Computed values

[DFT (r2SCAN)] La2CuAg intermetallic [Amm2, #38] (remark: the magnetic order is undecided): highest magnetic moment on any atom = 0.06 μB, magnetization = 0.04 T, spin polarization ratio at the Fermi energy (absolute value) = 8 %
[r2SCAN+U] magnesium zinc manganese oxide (Mg30ZnMnO32) [P4/mmm, #123] (remark: the magnetic order is undecided): highest magnetic moment on any atom = 4.20 μB, magnetization = 0.10 T, energy of the lowest non-ferromagnetic order relative to the ferromagnetic state = 0.0 meV per magnetic atom
[r2SCAN+rVV10] CrPSe3 [C2/m] (remark: the magnetic order is undecided): highest magnetic moment on any atom = 2.87 μB, magnetization = 0.32 T; vs experimental value: ordered moment 3.2 μB (for Cr, 25 K, neutron powder diffraction)
[DFT (r2SCAN)] ZrTi2Bi intermetallic [P4_2/mmc, #131]: highest magnetic moment on any atom = 0.91 μB, magnetization = 0.00 T, spin polarization ratio at the Fermi energy (absolute value) = 0.00 %, energy of the lowest non-ferromagnetic order relative to the ferromagnetic state = -10 meV per magnetic atom